{"formula": "carlfriesite (CaTe3O8)", "experimental value": "volume = 13.37 Å³/atom (diffraction)", "xc": "r²SCAN", "volume [Å³ per atom]": 13.5}
{"formula": "PbCu2SiS4", "sg": "Pmn2_1", "xc": "r²SCAN+rVV10", "volume [Å³ per atom]": 20.2}
{"formula": "KLi5O3", "sg": "P4/nmm", "xc": "r²SCAN", "volume [Å³ per atom]": 9.8}
{"formula": "SrTaSbO6", "sg": "P312", "xc": "r²SCAN", "volume [Å³ per atom]": 14.5}
{"formula": "CsPt5GaBi2", "sg": "P4/mmm", "xc": "r²SCAN+rVV10", "volume [Å³ per atom]": 22.6}
{"formula": "Mg2Zr5C4N2", "sg": "R-3m", "xc": "r²SCAN", "volume [Å³ per atom]": 13.5}
{"formula": "cubic Pb2MgTeO6", "experimental value": "volume = 12.72 Å³/atom (diffraction)", "xc": "r²SCAN+rVV10", "volume [Å³ per atom]": 12.6}
{"formula": "YScO2Te", "sg": "Cmmm", "xc": "HSE06", "volume [Å³ per atom]": 17.7}